Simulation summary

Compound  Space group  Case  Theory  Remark  Result  measured
tetragonal TaNb₂VO₁₀  P4̄, no. 81  (001)-plane biaxial strain: -3.6%  PBE  doubtful  electron band mass 1.26 m_0  -
Sr3HfTi2O9  P4/mmm  -  HSEsol  -  calculated smallest direct gap 3.560 eV  -
monoclinic CsH₂SbO₄  P2₁, no. 4  -  MACE-MPA-0 (machine-learned potential)  -  arithmetic mean of the Voigt and Reuss shear moduli 7.40 GPa; Young's modulus (Voigt–Reuss–Hill average) 19.37 GPa; Voigt-Reuss-Hill Poisson ratio ν_VRH 0.310; v_L (polycrystal) 2.747 km s⁻¹; polycrystalline transverse sound velocity 1.442 km s⁻¹; Debye temperature from elastic constants 180.8 K  -
cubic AuZn  Pm3̄m, no. 221  keeping the CuZn lattice  PET-OMat-S (machine-learned potential)  -  bulk elastic modulus 337 GPa  -
hexagonal MgBi  P6̄m2, no. 187  (0001)-plane biaxial strain: +1%  LDA  without LO-TO splitting  highest-frequency Γ mode without LO–TO splitting 210 cm⁻¹  -
cubic Sr₂ScReO₆  Fm3̄m, no. 225  (001) in-plane biaxial strain of +2.25%, no out-of-plane cell relaxation  optB86b-vdW  doubtful  magnetic moment 0.1 μB/atom  -
hexagonal ZnSn₃  P6₃/mmc, no. 194  -  PBEsol+D3(BJ)  -  calculated band gap E_g 0.0 eV  -
cubic double perovskite lead scandium tantalate  -  -  PBE  -  crystal density 8.886 g/cm3; avg. NN distance r_NN 2.190 angstrom; lattice constant a 8.195 angstrom; average nearest-neighbor distance at the 6-coordinate Sc site 2.097 angstrom  a = 8.136 Å (powder X-ray diffraction)